## PuBrF2 (space group Cmcm, #63)
r2SCAN+U results
electric field gradient (EFG) V_zz at bromine nuclei: 14.0 ×10²¹ V/m²
asymmetry parameter η of the Br EFG tensor: 0.93
unsigned quadrupole coupling constant (QCC) of Br: 105 MHz
max. NQR freq. (Br): 59.4 MHz
electric field gradient (EFG) V_zz at fluorine nuclei: -4.10 ×10²¹ V/m²
asymmetry parameter η of the F EFG tensor: 0.29

## wurtzite InN (space group P63mc)
r²SCAN results
elastic tensor component C11: 224 GPa
elastic tensor component C12: 110 GPa
elastic tensor component C13: 91.5 GPa
elastic tensor component C33: 227 GPa
elastic tensor component C44: 50.8 GPa
measured: C12 104 GPa (wurtzite, 300 K); InN (P63mc): C11 225 GPa (film, grazing-incidence inelastic x-ray scattering), C13 108 GPa (film, grazing-incidence inelastic x-ray scattering), C33 265 GPa (film, grazing-incidence inelastic x-ray scattering), C44 55 GPa (film, grazing-incidence inelastic x-ray scattering)

## CuAg2BaF6 (space group P2_1/c, #14)
r²SCAN results
closest Cu–F contact distance: 1.89 Å
closest Ag–F contact distance: 2.34 Å
closest Ba–F contact distance: 2.56 Å

## Tl3Ce2ScS6 (space group C2/m)
HSE06 results
calculated electronic band gap: 2.1 eV

## PdAuZnAl (space group F-43m)
r²SCAN results
spectral reflectance R(λ) at 450 nm: 41 %
spectral reflectance R(λ) at 550 nm: 49 %
spectral reflectance R(λ) at 633 nm: 92 %
spectral reflectance R(λ) at 650 nm: 93 %

## Au12Cu3Cr (space group P4/mmm, #123)
r²SCAN results
Cr-projected spin moment magnitude from a calculation with spin-orbit coupling: 3.86 Bohr magnetons
net spin moment μ_S from a spin-orbit calculation: 4.53 μB per formula unit

## NiCuSrF6 (space group C2, #5)
r2SCAN+U shifted to the HSE06 gap results
index of refraction at 589 nm for light polarized 41° from the c-axis: 1.43
refractive index at 589 nm in a direction 44° from the a axis: 1.46
index of refraction along b at a wavelength of 589 nm: 1.47

## RuFeHfSi (space group F-43m, #216)
r²SCAN results
average Hf Bader charge: 1.54 e
average Fe Bader charge: -0.34 e
average Ru Bader charge: -1.15 e
average Si Bader charge: -0.05 e